intermetallic TiRh2Al5 (P2/m) by DFT (PBEsol) (remark: without LO-TO splitting) → highest phonon wavenumber at q = 0 (without LO–TO splitting) 409 cm⁻¹
intermetallic LaCu3Al2 (P6/mmm), fixed LaAg3Al2 cell by HSE12s → DOS within ~0.2 eV of E_F 0.587 states/eV per atom
intermetallic TiCo4Al3 (I4/mmm), pressurized to 9 GPa by DFT (PBEsol) → average volume per atom 11.2 Å3/atom
Rh4CuNiAl6 (C2/m) by r2SCAN meta-GGA → theoretical E_g 0.00 eV
ordered Ba0.5Sr0.5CuSi (P-6m2) by PET-OMAD-S (machine-learned potential) (remark: without LO-TO splitting) → highest phonon wavenumber at q = 0 (without LO–TO splitting) 298 cm⁻¹
ordered Sn0.5Si3.5C (Cm), +1.6% biaxial strain parallel to (001) by r2SCAN meta-GGA → DOS within ~0.2 eV of E_F 0.026 states/eV per atom, strain energy 6.264 meV atom⁻¹, half-trace of the in-plane stress tensor (compression negative) 3.655 GPa
orthorhombic Al6Mn, sheared by +1.2% between the [001] and [100] axes by HSE06 hybrid DFT → DOS within ~0.4 eV of E_F 0.218 states/eV per atom
intermetallic W6InSn (Pm-3), fixed Nb6InSn cell by v2-sregTM → DOS within ~0.2 eV of E_F 0.622 states/eV per atom
silver ruthenium nickel carbide (AgRuNi2C) (P4/mmm) by LAK → theoretical E_g 0.00 eV
B11 AuTi by r2SCAN meta-GGA → average volume per atom 16.9 Å3/atom; vs experiment: AuTi (Pm-3m): volume 17.23 Å³/atom (diffraction)
YScSe2O6F2 (Pm), +1.6% biaxial strain in the (010) plane by DFT (PBEsol) → average volume per atom 15.7 Å3/atom
copper magnesium chloride (Cu2MgCl4) (Aem2), pressurized to 1.5 GPa by DFT (PBEsol) (remark: doubtful) → orientationally averaged effective hole mass (harmonic average) 1.570 mₑ